Computed values

Compound; Symmetry; System; Functional; Volume [Å³/atom]; measured
Al3Cu2; P-3m1, no. 164; +2% biaxial strain parallel to (0001); PBEsol; 15; -
MoSi2-type CuHf2; I4/mmm, no. 139; -; PBEsol; 18; volume 18.64 Å³/atom (diffraction)